DFT (r2SCAN) run on NiAs-type PtSn (P63/mmc), +1.6% biaxial strain in the (11-20) plane, other dimensions held (remark: without LO-TO splitting) finished: top optical phonon = 168 cm-1
PET-OMAD-S (machine-learned potential) run on Hg₂STe (I4̄2d) (remark: without LO-TO splitting) finished: top optical phonon = 249 cm-1
GFN1-xTB (tight binding) run on NiAs-type AlAs, biaxial ε_∥ = +2.4%, (0001) plane (remark: doubtful: it relaxed to a cell whose proportions differ from the given one's by over 8%; without LO-TO splitting) finished: top optical phonon = 272 cm-1; vs experiment: unstrained AlAs (zinc blende, F-43m): highest zone-centre phonon = 363 cm⁻¹ (Raman)
DFT (r2SCAN) run on Be₂CdHgS₄ (I4̄) (remark: without LO-TO splitting) finished: top optical phonon = 527 cm-1